Task: estimate the PBE+D3(BJ) result for ZrTe2 (Cmce).
Answer: ΔHf -0.86 eV per atom
Measurements on ZrTe2 (P-3m1) find a formation enthalpy of -294.1 kJ/mol (powder, 298.15 K, fluorine combustion calorimetry).

Task: estimate the PBE result for TlNaF4 (R-3m).
Answer: ΔHf -2.25 eV per atom

Task: estimate the SevenNet-0 (machine-learned potential) result for W2GeSi3 (C2/m).
Answer: ΔHf -0.30 eV per atom

Task: estimate the PET-MAD-S 1.6 (machine-learned potential) result for GaInNAs (P3m1).
Answer: ΔHf 0.05 eV per atom

Q: What does PBEsol give for ZnNiMg (Imma)?
A: The ΔHf is -0.27 eV per atom.

Task: estimate the PET-OMat-S (machine-learned potential) result for AlBNSb (Cm) (remark: doubtful: it includes the strain energy of another functional's geometry).
Answer: ΔHf -0.13 eV per atom

Q: What does MACE-MPA-0+D3(BJ) (machine-learned potential) give for CSiO4 (P-3m1)?
A: The ΔHf is -1.52 eV per atom.

Task: estimate the PW91 result for HgPbSSe (R3m).
Answer: ΔHf -0.41 eV per atom

Task: estimate the WC result for ReTaB (Fmmm).
Answer: ΔHf -0.45 eV per atom

Task: estimate the PET-OMat-S (machine-learned potential) result for Ti3SiC4 (P-43m).
Answer: ΔHf -0.08 eV per atom

Q: What does r2SCAN give for In2PSb (P3m1) (12% unlike-species pairs, P3m1 ordering)?
A: The ΔHf is -0.24 eV per atom.

Q: What does SevenNet-l3i5 (machine-learned potential) give for Ta2YLaO8 (P2)?
A: The ΔHf is -3.25 eV per atom.

Task: estimate the PBEsol result for Ti3Sr2BaO9 (P4/mmm).
Answer: ΔHf -3.28 eV per atom

Task: estimate the rSCAN result for Mn2SSe (P3m1) (remark: not the ground state).
Answer: ΔHf -0.93 eV per atom

Task: estimate the r2SCAN result for HfTiNbN3 (P-3m1) (P-3m1 order with 33% unlike pairs).
Answer: ΔHf -1.71 eV per atom

Task: estimate the r2SCAN+rVV10 result for SnGeO2 (I4mm).
Answer: ΔHf -1.30 eV per atom